DFT results

formula; space group; case; functional; result; experimental value
K₂Y₂Bi₂S; No. 139; -; r2SCAN+rVV10; formation energy per atom -1.24 eV atom⁻¹; -
Rb₂CuTaS₄; No. 70; -; DD-r2SCANH with spin-orbit coupling; DD-r²SCANH direct–fundamental gap difference Eg,dir − Eg 0.17 eV; -
rosiaite (lead metaantimonate); -; (0001) slab; r2SCAN; valence band maximum below the vacuum level 5.95 eV; -
K₂AgP; No. 63; -; r2SCAN+rVV10; average volume per atom 27.4 Å³/atom; volume 28.14 Å³/atom (diffraction)